First-principles data

According to DFT (LDA), orthorhombic PbSe (space group #63) has a calculated bandgap energy of 0.60 eV. As measured, PbSe (phase not stated) has a band gap of 0.27 eV (300 K, at L point).
According to HSE06@PBE, InGa2Al3N6 (space group Cm) has a calculated bandgap energy of 2.89 eV.
At the HSE03 level, monoclinic MgVPO6 (space group #8) shows a calculated bandgap energy of 3.59 eV.
At the DFT (LDA) level, orthorhombic ordered AlSe0.5S0.5 (100) (space group #31) (11.2 Å film) shows a calculated bandgap energy of 1.14 eV.
According to LDA+SOC, monoclinic HfSnTe3S (space group #6) has a calculated bandgap energy of 0.00 eV.
According to optB88-vdW, the (110) surface of rock-salt TaC (space group Fm-3m) (4.7 Å film) has a calculated bandgap energy of 0.00 eV.
At the HSEsol level, trigonal SnSi2CGe2 (11-20) (space group #156) (7.6 Å film) shows a calculated bandgap energy of 0.45 eV.
At the HSE06@PBE level, a (001) film of ZnF2 (about 8 Å thick) shows a calculated bandgap energy of 5.99 eV.
At the DFT-r2SCAN level, B2 YCu (110) (9.8 Å film) shows a calculated bandgap energy of 0.00 eV. As measured, bulk YCu (B2 (CsCl type), Pm-3m) has a band gap of 0 eV (a metal, no gap).
At the rVV10 level, triclinic SnPbGe2F8 (space group #1) shows a calculated bandgap energy of 3.71 eV.
According to r2SCAN+D3(BJ), a free-standing 2D crystal of orthorhombic AgNO2 (space group #44) (2 layers) has a calculated bandgap energy of 1.31 eV.
At the BLYP level, a film with its surfaces parallel to the (100) planes of ZrO2 (about 9 Å thick) shows a calculated bandgap energy of 2.89 eV.
According to DFT-PBEsol, the (100) surface of MoReNi4 (space group C2/m) (15.3 Å film) has a calculated bandgap energy of 0.00 eV.
At the HSE06@PBE level, monoclinic Ga7AlP3As5 (space group #6) shows a calculated bandgap energy of 1.83 eV.
According to HSE06@PBE, InAl2PAs2 (space group Cm) has a calculated bandgap energy of 1.93 eV.
At the DFT-HSE06 level, tetragonal ordered Sc0.5Al0.5N (110) (space group #123) (19.3 Å film) shows a calculated bandgap energy of 2.14 eV.
At the DFT-PBEsol level, monoclinic TiFe2Ni3O8 (space group #12) (remark: doubtful) shows a calculated bandgap energy of 0.00 eV.
At the DFT-PBEsol level, orthorhombic AgCuAl2 (110) (space group #47) (4.1 Å film) shows a calculated bandgap energy of 0.00 eV.
According to DFT-HSE06, rhombohedral Al2CTe (11-20) (space group #160) (7.3 Å film) has a calculated bandgap energy of 1.49 eV.
According to DFT-PBE, the (100) surface of BaSrHf2O6 (space group I-42m) (11.6 Å film) has a calculated bandgap energy of 3.75 eV.
At the RPBE level, monoclinic ZrSnSi2O8 (space group #8) shows a calculated bandgap energy of 3.53 eV.
According to LAK, a free-standing 2D crystal of rhombohedral CrCl3 (2 layers) has a calculated bandgap energy of 2.74 eV. In experiments on CrCl3 (2D monolayer of edge-sharing CrCl6 octahedra, R-3), the band gap is 2.68 eV (monolayer, film, 4.3 K, scanning tunnelling spectroscopy).
At the DFT-PBE level, alpha-Hf (0001) (12.6 Å film) shows a calculated bandgap energy of 0.00 eV. In the lab, bulk Hf (hcp, P63/mmc) shows a band gap of 0 eV (a metal, no gap).
According to DFT-HSE06, Si (110) (5.8 Å film, hydrogen-capped) has a calculated bandgap energy of 2.17 eV. In the lab, bulk Si (diamond cubic, Fd-3m) shows a band gap of 1.1 eV.
According to HSE06@PBE, hexagonal Li3P (11-20) (10.6 Å film) has a calculated bandgap energy of 1.62 eV.
At the HSE06@PBE level, trigonal ordered Mg0.25Zn0.75O (space group #156) shows a calculated bandgap energy of 2.88 eV. When Mg0.25Zn0.75O (alloy, wurtzite, P63mc) is measured, the band gap is 3.8 eV (film, 300 K, optical absorption).
At the DFT-HSE06 level, monoclinic TaVNb2O10 (space group #6) shows a calculated bandgap energy of 2.97 eV.
According to GLLB-SC, the (11-20) surface of GaBP2 (space group P3m1) (5.3 Å film) has a calculated bandgap energy of 0.48 eV.
According to revPBE, a free-standing 2D crystal of Sn3S5Se has a calculated bandgap energy of 1.49 eV.
At the HSE06@PBE level, orthorhombic Rb3AuGe4 (space group #59) shows a calculated bandgap energy of 1.27 eV.
At the DFT-PBEsol level, the (100) surface of YSc4N5 (space group C2/m) (18.6 Å film) shows a calculated bandgap energy of 0.24 eV.
At the GW (G0W0 from PBE) level, anatase-type SnO2 (space group I41/amd) shows a calculated bandgap energy of 3.04 eV. Experimentally, SnO2 (phase not stated) has a band gap of 3.6 eV (macroscopic bulk).